Simulation summary

Compound & Symmetry & System & Functional & Result & experimental value \\
\hline
inverse perovskite La3InN & - & biaxially strained by -1% in the (001) plane & DFT-PBEsol & softest optical mode frequency at q = 0 (negative if unstable) 77.90 cm^-1 & - \\
Co3PdSi4 & R3 & - & DFT-PBEsol & mean density of states in a window of roughly ±0.2 eV centred on E_F 0.420 states/eV per atom & - \\
Cr3ZnN & Pm-3m & - & DFT (LDA) & mean density of states in a window of roughly ±0.4 eV centred on E_F 1.069 states/eV per atom & - \\
H2CdO2 & - & sheet, -1% biaxial strain in its plane & DFT-PBEsol & VBM depth below vacuum 4.26 eV & - \\
Ti4S6TeSe & Pm & - & DFT (LDA) & mean density of states in a window of roughly ±0.4 eV centred on E_F 0.309 states/eV per atom & - \\
TiS2 (titanium disulfide) & P-3m1 & - & DFT (LDA) & volume per atom 17.2 Å³/atom & volume 19.14 Å³/atom (diffraction) \\
MgNb2O6 & P42/mnm & -0.5% biaxial strain in the (001) plane & MACE-MPA-0 (machine-learned potential) & total energy per atom referenced to zero strain 0.521 meV per atom; avg. in-plane stress (+ = tension) -1.411 GPa & - \\
wurtzite cadmium selenide & - & biaxially strained by -2.4% in the (0001) plane & PET-OMAD-S (machine-learned potential) & softest optical mode frequency at q = 0 (negative if unstable) 30.21 cm^-1 & - \\